Simulation summary

With HSE06, we obtain for BiCa2SbO6 in R3, #146 a calculated largest eigenvalue gap in the neighborhood of the Fermi level of 3.644 eV and a calculated occupied-unoccupied gap of 3.644 eV.
Calculations on TlLiSe2 in I-42d, #122 with HSE06 yield a calculated largest eigenvalue gap in the neighborhood of the Fermi level of 1.652 eV and a calculated occupied-unoccupied gap of 1.652 eV.
With r²SCAN, we obtain for tin substituting for gallium (site 2 of 6) in a sheet of Ga6Te5Se (1 in every 18 substituted) a calculated largest eigenvalue gap in the neighborhood of the Fermi level of 0.907 eV and a calculated occupied-unoccupied gap of 0.000 eV.
Calculations on MgLi2Br4 in Cmmm, #65 with HSE06 yield a calculated largest eigenvalue gap in the neighborhood of the Fermi level of 5.830 eV and a calculated occupied-unoccupied gap of 5.830 eV.
With PBEsol, we obtain for tellurium substituting for arsenic (site 6 of 6) in ordered GaP0.25As0.75 in Cm, #8 (1 in every 12 substituted) a calculated largest eigenvalue gap in the neighborhood of the Fermi level of 0.598 eV and a calculated occupied-unoccupied gap of 0.000 eV. Measurements on GaP0.25As0.75 (alloy, F-43m) find a band gap of 1.72 eV (film, photoluminescence).
With r²SCAN, we obtain for a neutral selenium vacancy defect (site 1 of 5) in a sheet of Sn2V2S3Se5 (36-atom supercell) a calculated largest eigenvalue gap in the neighborhood of the Fermi level of 0.265 eV.
With HSE06, we obtain for Cd2Zn3Se2Te3 in Cm a calculated largest eigenvalue gap in the neighborhood of the Fermi level of 1.768 eV and a calculated occupied-unoccupied gap of 1.768 eV.
With HSE06+D3(BJ), we obtain for nitrogen substituting for sulfur (site 1 of 3) in SnHfS3Se in P-1, #2 (1 in every 12 substituted) a calculated largest eigenvalue gap in the neighborhood of the Fermi level of 0.865 eV, a calculated occupied-unoccupied gap of 0.865 eV, a net spin magnetic moment per cell of 1 μ_B and a maximum spin magnetic moment on a single atom of 0.787 μ_B.
With DD-RSH-CAM, we obtain for bismuth substituting for gallium in chalcopyrite GaCuTe2 (1 in every 8 substituted) a calculated largest eigenvalue gap in the neighborhood of the Fermi level of 0.998 eV and a calculated occupied-unoccupied gap of 0.998 eV. As measured, undoped GaCuTe2 (chalcopyrite, I-42d) has a band gap of 1.24 eV (direct).
Calculations on Mg substituting for Al (site 1 of 2) in defect chalcopyrite CdAl2Se4 in I-4 (1 in 10) with r²SCAN+rVV10 yield a calculated largest eigenvalue gap in the neighborhood of the Fermi level of 2.554 eV and a calculated occupied-unoccupied gap of 0.000 eV. As measured, undoped CdAl2Se4 (I-4) has a band gap of 3.07 eV (single crystal, 85 K, transmittance and reflectance).
Calculations on a neutral sulfur-on-tin antisite in SnTiS2Se2 in P-3m1, #164 (54-atom supercell) with TASK yield a calculated largest eigenvalue gap in the neighborhood of the Fermi level of 0.355 eV and a calculated occupied-unoccupied gap of 0.355 eV.
Calculations on Zn3HgSTe3 in P3m1, #156 with PBE0 yield a calculated largest eigenvalue gap in the neighborhood of the Fermi level of 1.136 eV and a calculated occupied-unoccupied gap of 1.136 eV.
Calculations on a neutral selenium vacancy defect (site 1 of 6) in BaB2SiSe6 in P1, #1 (30-atom supercell) with N12-SX yield a calculated largest eigenvalue gap in the neighborhood of the Fermi level of 2.187 eV and a calculated occupied-unoccupied gap of 2.187 eV.
With HSE06, we obtain for germanium substituting for gallium (site 2 of 2) in ordered Ga0.5Al0.5Sb in R3m, #160 (1 in every 8 substituted) a calculated largest eigenvalue gap in the neighborhood of the Fermi level of 0.246 eV and a calculated occupied-unoccupied gap of 0.000 eV.
With HSE06, we obtain for niobium substituting for germanium in Fr2GeP2 in Ibam, #72 (dopant: Nb, 25%) a calculated largest eigenvalue gap in the neighborhood of the Fermi level of 0.857 eV, a calculated occupied-unoccupied gap of 0.857 eV, a net spin magnetic moment per cell of 1 μ_B and a maximum spin magnetic moment on a single atom of 0.590 μ_B.
Calculations on a neutral zinc vacancy defect (4-fold site) in Zn4RbP3 in R-3m, #166 (32-atom supercell) with LDA yield a calculated largest eigenvalue gap in the neighborhood of the Fermi level of 0.343 eV and a calculated occupied-unoccupied gap of 0.000 eV.
Calculations on neutral interstitial oxygen in Zn4Cd2MgO7 in Cm, #8 (42-atom supercell) with r²SCAN (remark: doubtful) yield a calculated largest eigenvalue gap in the neighborhood of the Fermi level of 1.432 eV and a calculated occupied-unoccupied gap of 1.432 eV.
Calculations on TlPb5Sn2S4Se4 in P-1 (far pair) with HSE06 yield a calculated largest eigenvalue gap in the neighborhood of the Fermi level of 0.367 eV and a calculated occupied-unoccupied gap of 0.000 eV.
Calculations on MgLi2GeS4 in I-4, #82 with HSE06 yield a calculated largest eigenvalue gap in the neighborhood of the Fermi level of 4.090 eV and a calculated occupied-unoccupied gap of 4.090 eV.
With DD-PBE0, we obtain for a neutral hafnium vacancy defect in Sn2HfS6 in P-3m1, #164 (36-atom supercell) (remark: doubtful: the moment doesn't fit the electron count, so bands are partly filled on this k-mesh) a calculated largest eigenvalue gap in the neighborhood of the Fermi level of 0.882 eV, a calculated occupied-unoccupied gap of 0.000 eV, a net spin magnetic moment per cell of 1.5 μ_B and a maximum spin magnetic moment on a single atom of 0.148 μ_B.
With r²SCAN, we obtain for ordered GaP0.2Sb0.8 in I-4, #82 a calculated largest eigenvalue gap in the neighborhood of the Fermi level of 0.713 eV and a calculated occupied-unoccupied gap of 0.713 eV.
Calculations on ZnBaS2O8 in P-3, #147 with GW (G₀W₀@r²SCAN) yield a calculated largest eigenvalue gap in the neighborhood of the Fermi level of 8.302 eV and a calculated occupied-unoccupied gap of 8.302 eV.
With PBEsol, we obtain for a neutral H vacancy in Ba4N2HBr in R-3m (32-atom cell) (remark: doubtful) a calculated largest eigenvalue gap in the neighborhood of the Fermi level of 0.633 eV.
With RS-DDH, we obtain for ScSbO4 in I41md, #109 a calculated largest eigenvalue gap in the neighborhood of the Fermi level of 3.362 eV and a calculated occupied-unoccupied gap of 3.362 eV.